DFT results

ZrAl2 (zirconium dialuminide) in Fd-3m
functional: LDA
theoretical band gap Eg: 0.00 eV
experimental value: ZrAl2 (P63/mmc): band gap = 0 eV (a metal, no gap)

Mg2Ge in Fm-3m, on the lattice of Mg2Sn
functional: GW (G0W0@PBE)
theoretical band gap Eg: 0.49 eV
experimental value: unstrained Mg2Ge (Fm-3m): band gap = 0.74 eV (extrapolated to 0 K)

Cs2Ca2Cl3Br3 in Pmm2
functional: r2SCAN
theoretical band gap Eg: 5.43 eV

In2GaAlO6 in Cm
functional: PBE
theoretical band gap Eg: 1.80 eV

Mn2PCl in P4mm
functional: rev-vdW-DF2
theoretical band gap Eg: 0.00 eV

PtTi in Pm-3m, using the NiTi cell parameters
functional: PBEsol
theoretical band gap Eg: 0.00 eV

Mo3WS4Se4, 2D sheet
functional: PBE
theoretical band gap Eg: 1.67 eV

Mg10GeBi in C2, at 4.5 GPa
functional: PBE+D3(BJ)
theoretical band gap Eg: 0.00 eV